Simulation summary

| Crystal | Space group | Method | Cell volume per atom [Å³ per atom] | lab value |
|---|---|---|---|---|
| fluorite-type LuH2 | Fm-3m | MACE-MPA-0 (machine-learned potential) | 10.5 | volume 10.62 Å³/atom (diffraction) |
| FeSb | P6_3/mmc | DFT-PBE | 17.7 | - |